DFT results

formula  space group  system  method  cell volume per atom [A^3/atom]  measured
BaV₃NS₄  Pm  -  r²SCAN  19.5  -
Mg₃Mn₂N₄  P2/m  -  r²SCAN  11.3  -
SrCoSb2S5  P21/c  -  r²SCAN  24.4  -
Cu₂NiO₃  C2/m  -  r2SCAN+U  9.7  -
PdIn₂Se₄  P1̄  -  r2SCAN+rVV10  23.4  -
Y2PtP2S  P1  -  r2SCAN+rVV10  21.9  -
KFeO₂  I4̄2d  -  r2SCAN+U  15.8  KFeO2 (Pbca): volume = 15.55 Å³/atom (diffraction)
GdNbSiN4  P21/c  -  r2SCAN+rVV10  12.0  -
Mg₂Au  Pnma  NM calculation  r²SCAN  19.0  Mg2Au (Pnma): volume = 19.01 Å³/atom (diffraction)
Ni₃AlO₆  P3̄m1  -  r²SCAN  9.8  -
Y₂CoNi₉  Cmmm  -  r²SCAN  13.3  -
Ga₂MoO₆  P4₂/mnm  -  r²SCAN  10.3  -
PtGeSe  Pmn2₁  -  r2SCAN+rVV10  18.9  PtGeSe (Pca21): volume = 18.24 Å³/atom (diffraction)
MoCu₆  P1̄  -  r²SCAN  12.2  -
Mg₃VO₄  P2/m  -  HSE  9.4  -
VCu2Au  P4/mmm  -  r²SCAN  14.1  -